{"compound": "PdS2 (palladium disulfide)", "space_group": "Pnnm, no. 58", "system": "under biaxial strain of +2.4% in the (100) plane", "method": "r2SCAN", "density of electronic states g(E) within roughly 0.2 eV on either side of the Fermi level [states/eV per atom]": 0.546, "ΔE vs. the undeformed cell [meV atom⁻¹]": 8.062, "avg. in-plane stress (+ = tension) [GPa]": 2.917}
{"compound": "BaMnCO3F2", "space_group": "P63/m", "system": "spins alternating (0001) planes", "method": "LDA", "magnetic moment per atom [μB/atom]": 0.00}
{"compound": "Ta6Te", "space_group": "C2/c, no. 15", "method": "MS1", "density of electronic states g(E) within roughly 0.4 eV on either side of the Fermi level [states/eV per atom]": 0.678}
{"compound": "NbZrSTe3", "space_group": "P3m1", "method": "HISS", "density of electronic states g(E) within roughly 0.2 eV on either side of the Fermi level [states/eV per atom]": 0.529}
{"compound": "SrHg4Ge3", "space_group": "P4/mmm, no. 123", "method": "MS-PBEl", "V/N [Å³ per atom]": 24.3}
{"compound": "L12 FePt3", "system": "under biaxial strain of +0.8% in the (001) plane", "observed": "unstrained FePt3 (disordered fcc, Fm-3m): saturation moment per atom 1 μB (disordered by cold working, low temperature)", "method": "LDA", "remark": "not the ground state", "magnetic moment per atom [μB/atom]": 1.02}
{"compound": "HfCr3N2", "space_group": "P4mm, no. 99", "method": "rSCAN", "remark": "doubtful", "density of electronic states g(E) within roughly 0.2 eV on either side of the Fermi level [states/eV per atom]": 0.396, "spin polarization near EF [%]": -4.80, "largest local magnetic moment (spin contribution) [μB]": 2.925}
{"compound": "Pb2HgZnSe4", "space_group": "Pmmm, no. 47", "method": "PBEsol", "density of electronic states g(E) within roughly 0.2 eV on either side of the Fermi level [states/eV per atom]": 0.307}
{"compound": "TaFe3", "space_group": "Fm-3m", "method": "EAM (force field)", "V/N [Å³ per atom]": 12.1}
{"compound": "Ba4Ta2O9", "space_group": "P63/m, no. 176", "system": "uniaxial strain ε = -2.4% along [1-100]", "method": "SevenNet-l3i5 (machine-learned potential)", "ΔE vs. the undeformed cell [meV atom⁻¹]": 3.209, "uniaxial stress (+ tensile, − compressive) [GPa]": -2.311}
{"compound": "SrSnO3 (strontium stannate)", "space_group": "P63mc, no. 186", "system": "pressure: 15 GPa", "observed": "SrSnO3 (Pnma) at ambient pressure: volume 13.07 Å³/atom (diffraction)", "method": "vdW-DF2", "V/N [Å³ per atom]": 14.2}
{"compound": "W5Se2", "space_group": "I4/mmm, no. 139", "method": "optPBE-vdW", "density of electronic states g(E) within roughly 0.2 eV on either side of the Fermi level [states/eV per atom]": 0.553}
{"compound": "Zr2Mn3In", "space_group": "R-3m, no. 166", "system": "pressure: 5 GPa", "method": "SCAN", "calculated bandgap [eV]": 0.00}
{"compound": "Cu7Ag", "space_group": "P-6m2, no. 187", "system": "under biaxial strain of +0.75% in the (10-10) plane", "method": "r2SCAN", "unit cell dimension c [Å]": 4.236, "volumetric mass density [g/cc]": 9.284, "average nearest-neighbour interatomic distance [Å]": 2.548, "minimum distance from Cu to its nearest neighbors [Å]": 2.496, "longest center-to-vertex distance in the Cu coordination polyhedron [Å]": 2.720, "strain perpendicular to the (10-10) plane [%]": -0.882}
{"compound": "Cd2Hg2STe3", "space_group": "P3m1, no. 156", "method": "TM", "formation energy from the elements [eV atom⁻¹]": -0.20}
{"compound": "CaCu2In", "space_group": "R-3m, no. 166", "method": "r2SCAN", "V/N [Å³ per atom]": 21.0}